- Al4As3Sb in No. 115: DFT-HSE06 unit-cell parameter a 4.100 angstrom, lattice parameter c 11.60 angstrom, mass density 3.871 g/cm^3, mean nearest-neighbor separation 2.495 angstrom
- Sc3AlO in No. 221, under biaxial strain of -1.5% in the (111) plane: DFT-r2SCAN unit-cell parameter a 4.350 angstrom, mass density 3.588 g/cm^3, mean nearest-neighbor separation 2.350 angstrom, minimum first-shell coordination distance d_min of O 2.175 angstrom, maximum distance from O to its first-shell neighbors 2.175 angstrom, ε_⊥ (normal to the (111) plane) 0.907 %
- Ti3Cu in Pm-3m: DFT-r2SCAN unit-cell parameter a 3.963 angstrom, mass density 5.527 g/cm^3, mean nearest-neighbor separation 2.802 angstrom
- Ni2CuIn2 in No. 156: DFT-r2SCAN unit-cell parameter a 4.240 angstrom, lattice parameter c 5.080 angstrom, mass density 8.621 g/cm^3, mean nearest-neighbor separation 2.487 angstrom
- Fe5Ge in No. 164: DFT-r2SCAN unit-cell parameter a 4.068 angstrom, lattice parameter c 5.004 angstrom, mass density 8.149 g/cm^3, mean nearest-neighbor separation 2.472 angstrom
- C22F14 in No. 12, at 2 gigapascals: HSE06+D3 unit-cell parameter a 8.722 angstrom, unit cell dimension b 7.449 angstrom, lattice parameter c 12.80 angstrom, mass density 2.160 g/cm^3, mean nearest-neighbor separation 1.323 angstrom, minimum first-shell coordination distance d_min of C 1.203 angstrom; vs experiment: C22F14 (C2/m): a = 8.956, b = 7.671, c = 13.26 Å (X-ray diffraction, on the paper's own axes)
- wolframite-type FeVO4: DFT-r2SCAN unit-cell parameter a 4.490 angstrom, unit cell dimension b 5.510 angstrom, lattice parameter c 4.789 angstrom, mass density 4.787 g/cm^3, mean nearest-neighbor separation 1.810 angstrom, angle β between the conventional lattice vectors a and c 90.46 deg; vs experiment: a = 4.511, b = 5.527, c = 4.851 Å (on the paper's own axes); FeVO4 (P-1): density 3.6 g/cm³
- Ce2Ru2Al2C in No. 12, under uniaxial strain of -1.5% in the [100] direction: DFT-PBEsol unit-cell parameter a 10.61 angstrom, unit cell dimension b 4.272 angstrom, lattice parameter c 7.053 angstrom, mass density 7.180 g/cm^3, mean nearest-neighbor separation 2.276 angstrom, minimum first-shell coordination distance d_min of Al 2.459 angstrom